Calculated properties

* Ti$_{6}$ZnSn (P4/mmm), 2 + 2 superlattice: r2SCAN meta-GGA mean atomic volume 17.0 Å^3/atom
* Fe$_{2}$Pd$_{4}$CuAg (P4/mmm), 2 + 2 superlattice: DFT (PBEsol) mean atomic volume 13.8 Å^3/atom
* TiNbPd$_{4}$Al$_{2}$ (P-3m1), 2 + 2 superlattice: PET-OMAD-S (machine-learned potential) mean atomic volume 15.7 Å^3/atom
* Co2PtGa3 (P4/mmm): DFT (PBEsol) mean atomic volume 12.5 Å^3/atom
* MgHfZr (P2/m), 1 + 1 superlattice: DFT (PBEsol) mean atomic volume 22.3 Å^3/atom
* tantalum arsenide (Pnma): PET-OMat-S (machine-learned potential) mean atomic volume 17.9 Å^3/atom
* Sr$_{2}$OTe (P4/nmm): DFT (PBEsol) mean atomic volume 26.5 Å^3/atom
* ZrSnSi$_{2}$O$_{8}$ (P2/c), 2 + 2 superlattice: DFT (PBEsol) mean atomic volume 9.8 Å^3/atom
* Mg2Y3Zn (P-3m1): r2SCAN meta-GGA mean atomic volume 25.8 Å^3/atom
* hexagonal cerium(III) oxide: DFT (PBEsol) mean atomic volume 14.8 Å^3/atom; vs observed: Ce2O3 (P321): volume 15.80 Å³/atom (diffraction)
* trititanium aluminide (Pmmn): r2SCAN meta-GGA mean atomic volume 16.6 Å^3/atom; vs observed: Ti3Al (P63/mmc): volume 16.72 Å³/atom (300 K, diffraction)
* Ti$_{2}$Mo$_{2}$S$_{5}$Se$_{3}$ (Cm): r2SCAN+D3(BJ) mean atomic volume 19.2 Å^3/atom